Simulation summary

ZrBr3 in P63/mcm, #193; r2SCAN+rVV10; volume 30.6 A^3/atom
MoGaSrO5 in C2/c, #15; r2SCAN+U; volume 13.5 A^3/atom
SnAgCsBr4 in P21/m, #11; r2SCAN+rVV10; volume 33.8 A^3/atom
KLiPdF5 in C2/c; r²SCAN; volume 15.1 A^3/atom
PuTl3Na3I8 in R-3m, #166; r2SCAN+U; volume 41.2 A^3/atom
InTl2LiF6 in Fm-3m, #225; r²SCAN; volume 14.8 A^3/atom
BaFrAs in Pnma, #62; r2SCAN+rVV10; volume 41.2 A^3/atom
Na2HfSnTe4 in P2/m; r2SCAN+rVV10; volume 30.0 A^3/atom
FeNi4Ga in C2/m; r²SCAN; volume 11.2 A^3/atom
CuPd15Mg4 in P4/mmm, #123; r²SCAN; volume 15.0 A^3/atom
Pd9Y2Ca in P4/mmm, #123; r²SCAN; volume 17.2 A^3/atom
In4Ag3Ba2Ge in P-4m2, #115; r²SCAN; volume 26.8 A^3/atom
ScSrAs in P4/nmm, #129; r2SCAN+rVV10; volume 29.3 A^3/atom
VAgO3 in R-3, #148; r²SCAN; volume 11.9 A^3/atom [experiment: VAgO3 (C2/c): volume 14.08 Å³/atom (diffraction)]
GaPd3 in I4/mcm, #140; r²SCAN; volume 14.8 A^3/atom
CsRaSiO4H in P21, #4; r²SCAN; volume 17.3 A^3/atom
In2Cu in Fm-3m, #225; r²SCAN; volume 20.8 A^3/atom
Pt3Rh2Nb3 in Pmmm, #47; r²SCAN; volume 15.6 A^3/atom
Ir2Mg3Si3 in Pnma, #62; r²SCAN; volume 17.0 A^3/atom
YNi2Cu in R-3m; r²SCAN; volume 14.5 A^3/atom
Ba2La4Bi3N2 in I4/mmm; r2SCAN+rVV10; volume 31.8 A^3/atom
Zr3C2Bi in P63/mmc, #194; r²SCAN; volume 16.8 A^3/atom
ScHf3Fe8 in R3m; r²SCAN; volume 14.5 A^3/atom
KBiCuCl6 in C2; r2SCAN+rVV10; volume 28.7 A^3/atom